Computed values

Formula, Symmetry, System, Theory, Remark, Result, experimental value
GaB3N2P2, "P3m1, no. 156", on the lattice of AlB3N2P2, rev-vdW-DF2, -, reciprocal of the direction-averaged inverse hole effective mass 1.061 mₑ, -
PbV3, "P63/mmc, no. 194", +1% biaxial strain in the (0001) plane, DFT (LDA), -, electronic density of states near the Fermi level (within about 0.2 eV) 1.387 states/eV per atom, -
ReW2NbS8, "Pmm2, no. 25", -1.6% biaxial strain in the (010) plane, rev-vdW-DF2, -, volume 17.4 Å3/atom, -
Ag2CeSi2, "I4/mmm, no. 139", -, DFT-PBEsol, -, magnetic moment 0.12 μ_B/atom, -
PbTiSr2O6, "P4/mmm, no. 123", -, SCAN, doubtful: it includes the strain energy of another functional's geometry, heat of formation -2.63 eV atom⁻¹, -
ordered Ga0.8Al0.2As, "I-4, no. 82", -2.4% biaxial strain in the (001) plane, DFT-PBEsol, -, lattice strain perpendicular to the (001) planes 2.254 %, -
layered perovskite RuSr2O4, "I4/mmm, no. 139", -, DFT-PBEsol, -, heat of formation -2.23 eV atom⁻¹, -
AgNaSe, "P4/nmm, no. 129", -, WC, -, lowest zone-center optical phonon frequency (negative if imaginary) 55.13 cm^-1, -
Ti3CN2, "C2/m, no. 12", -, DFT-r2SCAN, -, electronic density of states near the Fermi level (within about 0.4 eV) 0.346 states/eV per atom, -
CoCu, P-6m2, -, MACE-MPA-0 (machine-learned potential), without LO-TO splitting, top zone-centre optical mode 245 cm^-1, -
t-Te, -, at 6 GPa, PBE+D3(BJ), -, volume 28.4 Å3/atom, Te (P3221) at ambient pressure: volume 33.77 Å³/atom (diffraction)
MgIrAs2, R3m, -, PET-OMAD-S (machine-learned potential), without LO-TO splitting, top zone-centre optical mode 266 cm^-1, -
PaIr3, Pm-3m, -1.2% biaxial strain in the (001) plane, PET-MAD-S 1.6 (machine-learned potential), without LO-TO splitting, top zone-centre optical mode 167 cm^-1, -
Al6Cu3IrRu4, "Amm2, no. 38", +1.5% biaxial strain in the (001) plane, PET-MAD-S 1.6 (machine-learned potential), -, volume 13.4 Å3/atom, -
ordered W0.5Mo0.5O3, "P4/mmm, no. 123", -, DFT-r2SCAN, -, lattice parameter a 3.801 Å; lattice constant c 7.602 Å; crystal density 5.682 g/cm3; mean nearest-neighbour distance 1.899 Å; shortest W–X distance (X in the first shell) 1.900 Å; longest center-to-vertex distance in the W coordination polyhedron 1.905 Å, -
SnHfO4, "Cmmm, no. 65", -, DFT (LDA), -, lattice parameter a 6.722 Å; unit cell dimension b 6.773 Å; lattice constant c 3.176 Å; crystal density 8.298 g/cm3; mean nearest-neighbour distance 2.058 Å, -
Nb2TaK3O9, "P4mm, no. 99", +1.5% shear strain between [110] and [001], PET-OMat-S (machine-learned potential), -, σ_shear 0.955 GPa, -
ordered Mg0.5Cd0.5Ca4Se5, "P3m1, no. 156", -, DFT-r2SCAN, -, crystal density 3.354 g/cm3; mean nearest-neighbour distance 2.840 Å; lattice parameter a 4.946 Å; lattice constant c 29.14 Å; Ca-site bond length averaged over the 4 nearest neighbours 2.871 Å, -
NbW3C2N2, Pmm2, +2% biaxial strain in the (001) plane, DFT-r2SCAN, -, volume 10.8 Å3/atom, -
HfSnS3Se, P3m1, -, optB88-vdW, -, electron band mass 0.44 mₑ, -
L12 Ni3Al, -, -, DFT-PBE, -, volume 11.3 Å3/atom, -
ordered Si0.5Sn0.5, "Cm, no. 8", +1.5% biaxial strain in the (001) plane, DFT-r2SCAN, "doubtful: the average over energy may be far from the value at the Fermi level itself, and can even change the other way", electronic density of states near the Fermi level (within about 0.2 eV) 0.032 states/eV per atom, -
VSrO2Se, "P4/mmm, no. 123", on the lattice of SrNbO2Se, revPBE, doubtful, spin polarization around the Fermi energy 99.96 %; largest local spin magnetic moment μ_spin 1.332 μ_B, -
ordered Sn0.5Si0.5O2, "F-43m, no. 216", -, DFT-PBE, -, volume 22.8 Å3/atom, -